compound & theory & volume [A^3/atom] & experiment \\
\hline
scheelite-type PbMoO4 & r2SCAN & 15.0 & volume 14.90 Å³/atom (diffraction) \\